DFT results

SrCu2 (space group Fd-3m, no. 227) by MS-PBEl -> calculated band gap 0.00 eV
ZrPdCu (space group I4mm, no. 107) by r2SCAN -> formation energy -0.51 eV/atom
Sc2Ir3Zn (space group P-3m1, no. 164) by SG4 -> density of states within about 0.2 eV of the Fermi level 0.321 states/eV per atom
Ta3W2 (space group I4/mmm, no. 139) by PBEsol -> volume 16.7 Å³/atom
MnFe3 (space group Pm-3m, no. 221) by LDA+SOC (remark: doubtful) -> magnetic moment 0.66 μB/atom
LaGaF6 (space group R-3, no. 148) by PBEsol -> elastic constant C33 35.27 GPa, elastic constant C44 16.74 GPa, Poisson's ratio (Hill average) -0.201, longitudinal speed of sound in a polycrystal 2.490 km/s, transverse speed of sound in a polycrystal 1.902 km/s, elastic Debye temperature 231.4 K
V2SnWS8 (space group Pmm2, no. 25) by r²SCAN+D3(BJ) -> magnetic moment 0.15 μB/atom
Ga4PAs2Bi (space group Amm2, no. 38) by r2SCAN -> density 5.722 g/cm³, mean distance to the nearest neighbour 2.447 Å, lattice constant a 4.084 Å, lattice constant b 8.200 Å, lattice constant c 11.59 Å, mean distance from the Bi site to its 4 nearest neighbours 2.628 Å
lithium indium telluride (LiInTe2) (space group P3m1, no. 156) by WC -> formation energy -0.49 eV/atom
GaAl3N3P (space group Amm2, no. 38), under 10 GPa by HSE06 -> volume 12.0 Å³/atom
Ti2MoCu (space group Fm-3m, no. 225) by LDA (remark: without LO-TO splitting) -> highest zone-center phonon 259 cm-1
Nb (space group Im-3m), -1% biaxial strain in the (001) plane by GFN1-xTB (tight binding) -> energy relative to the unstrained cell 1.410 meV/atom, mean in-plane stress, positive in tension -1.285 GPa
CoCu2In2 (space group P3m1), at 16 GPa by HSE06 -> volume 14.9 Å³/atom
ZrSeTe (space group C2/m, no. 12) by N12 -> calculated band gap 0.00 eV
SnCd3SeTe3 (space group R3m, no. 160) by N12 -> calculated band gap 0.00 eV
CoPdPt2Ni4Ge2Si2 (space group I4mm) by mBEEF -> density of states within about 0.4 eV of the Fermi level 0.364 states/eV per atom, energy of mixing from PdPtNi2GeSi and CoPtNi2GeSi in the P4mm structure -3.429 meV/atom
Sc2InGa3N6 (space group P-3m1, no. 164), constrained to the Sc2InAl3N6 lattice by HSE06 -> calculated smallest direct gap 2.973 eV
Nb2MoAu2 (space group I4/mmm) by HSE06 -> lowest optical phonon at the zone centre (negative if imaginary) 101.5 cm⁻¹
ScCu3Ga2O6 (space group P-3m1, no. 164) by PET-MAD-S 1.6 (machine-learned potential) -> lowest optical phonon at the zone centre (negative if imaginary) 41.82 cm⁻¹, mean lattice thermal conductivity at 300 K 14.44 W/(m K), lattice thermal conductivity across the c axis at 300 K 10.73 W/(m K), lattice thermal conductivity along the c axis at 300 K 21.87 W/(m K), mean lattice thermal conductivity at 300 K with a single isotope of each element 14.63 W/(m K)
ordered Sc0.875In0.125N (space group Cmmm, no. 65) by PET-OMat-S (machine-learned potential) (remark: without LO-TO splitting) -> highest zone-center phonon 616 cm-1
InGa2B2Sb5 (space group R3m, no. 160) by r2SCAN -> volume 25.6 Å³/atom
BaMg2Au (space group Cmcm, no. 63) by MACE-MPA-0 (machine-learned potential) -> shear modulus (Hill average) 17.63 GPa, Young's modulus (Hill average) 44.19 GPa, Poisson's ratio (Hill average) 0.253, longitudinal speed of sound in a polycrystal 3.122 km/s, transverse speed of sound in a polycrystal 1.795 km/s, elastic Debye temperature 193.1 K
Zr2W2C3 (space group R-3m, no. 166) by PBEsol -> volume 12.4 Å³/atom
L12 AuCu3 by HSE06 -> volume 13.4 Å³/atom [measured: volume = 13.08 Å³/atom (diffraction)]